Simulation summary

MoP2 [Cmc21] by PBEsol+DMFT => largest screened d-shell local moment in the paramagnetic phase 0.000 Bohr magnetons, largest instantaneous d-shell magnetic moment 1.706 Bohr magnetons, mass enhancement m*/m 1.081
orthorhombic TaTiIr₁₀ [Pmmm, no. 47], 1/1 superlattice by DFT-r2SCAN => enthalpy of formation -0.5 eV per atom
cubic TiFeIrGa [F-43m, no. 216] by PET-OMat-S (machine-learned potential) => vL (polycrystal) 5.456 km/s, vt (polycrystal) 2.994 km/s, Debye temperature from elastic constants 417.1 K
ceria (cerium dioxide) by PBEsol+D3(BJ)+SOC => volume 13 Å³ per atom; vs lab value: volume = 13.19 Å³/atom (295 K, diffraction)
monoclinic Cr₂Ir₂CoNi [Pm, no. 6], 1/1 superlattice by MVS => density of states within about 0.4 eV of the Fermi energy 0.979 states/eV per atom
MnNiS2 [P-4m2] by r²SCAN+rVV10 => density of states within about 0.4 eV of the Fermi energy 0.600 states/eV per atom
tetragonal uranium oxytelluride (UOTe) [P4/nmm, no. 129] by DFT-HSE06 => magnetization M 0.7 μ_B/atom
tetragonal TaNb₂Si₂ [P4/mbm, no. 127] by PBEsol+DMFT => calculated energy band gap 0.0 eV